DFT results

## Pd3Al (Pm-3m)
hybrid DFT (HSE06) results
atomic volume: 14.5 Å^3/atom

## CaZrPd2 (P4/mmm)
HSE12 results
atomic volume: 20.8 Å^3/atom

## CsK2Br3 (Immm), at 6 GPa
rev-vdW-DF2 results
atomic volume: 31.8 Å^3/atom

## antifluorite lithia
PET-OMat-S (machine-learned potential) results
atomic volume: 8.3 Å^3/atom
experiment: volume = 8.22 Å³/atom (diffraction)

## La2Pt2SbP (P3m1)
DFT (r2SCAN) results
atomic volume: 23.5 Å^3/atom

## Ga2Al3P2N3 (R3m)
DFT (r2SCAN) results
atomic volume: 14.3 Å^3/atom

## NaLuTe2 (R-3m)
DFT (PBEsol) results
atomic volume: 29.7 Å^3/atom

## MgZnO2 (P-3m1), +0.5% [0001] uniaxial strain
DFT (PBEsol) results
atomic volume: 9.6 Å^3/atom

## LaGaIn2O6 (R-3)
SevenNet-l3i5 (machine-learned potential) results
atomic volume: 14.8 Å^3/atom

## Ca2PdIn (P4/mmm)
DFT (PBEsol) results
atomic volume: 24.0 Å^3/atom

## In4AlPAs4 (Imm2), +2% [100] uniaxial strain
hybrid DFT (HSE06) results
atomic volume: 27.0 Å^3/atom

## Ba2ZrTiN4 (P4mm), (001) biaxial strain, ε = +2.4%
LAK results
atomic volume: 18.0 Å^3/atom

## ZnO (R3m)
PBEsol+D3(BJ) results
atomic volume: 11.7 Å^3/atom
experiment: ZnO (P63mc): volume = 11.90 Å³/atom (298 K, diffraction)

## NbPtAl2 (P4/mmm)
r²SCAN-L results
atomic volume: 15.6 Å^3/atom

## lithium orthothiophosphate (P-43m)
hybrid DFT (HSE06) results
atomic volume: 27.0 Å^3/atom

## ScZrRhCu (F-43m), P = 12 GPa
DFT-LDA results
atomic volume: 15.2 Å^3/atom

## Ga3SeS (P2/m)
r²SCAN+SOC results
atomic volume: 20.2 Å^3/atom

## strontium superoxide (C2/c)
DFT (r2SCAN) results
atomic volume: 12.4 Å^3/atom

## MnSnBr6 (R-3)
PET-OMat-S (machine-learned potential) results
atomic volume: 30.4 Å^3/atom

## Ta2Tl (I4/mmm)
rSCAN results
atomic volume: 19.6 Å^3/atom

## TiPtTe4 (P-3m1)
DFT-LDA results
atomic volume: 24.6 Å^3/atom

## PtIr (Pmmn)
PET-OMAD-S (machine-learned potential) results
atomic volume: 14.5 Å^3/atom

## Ta4NiIr7 (C2/m), (001) biaxial strain, ε = -1%
PET-OMat-S (machine-learned potential) results
atomic volume: 15.1 Å^3/atom

## BaCaCO3F2 (P63/mmc)
DFT (PBEsol) results
atomic volume: 13.2 Å^3/atom

## SiBr2Cl (C2/m), P = 1.5 GPa
BEEF-vdW results
atomic volume: 31.5 Å^3/atom

## kesterite Cu2CdGeSe4 (I-4)
vdW-DF-C09 results
atomic volume: 23.2 Å^3/atom

## Zn6HfO8 (Fm-3m)
DFT (r2SCAN) results
atomic volume: 10.7 Å^3/atom

## CsCdBi (P4/nmm)
hybrid DFT (HSE06) results
atomic volume: 39.5 Å^3/atom

## LuFCl2 (C2/c), at 4 GPa
DFT (PBEsol) results
atomic volume: 18.0 Å^3/atom

## Ba2SrNAs (P4/mmm)
DFT (PBEsol) results
atomic volume: 29.0 Å^3/atom

## Ta2MoCN2 (Pm)
r²SCAN+D3(BJ) results
atomic volume: 11.2 Å^3/atom

## ScPdCu2Ni2 (Imm2)
r²SCAN+rVV10 results
atomic volume: 12.8 Å^3/atom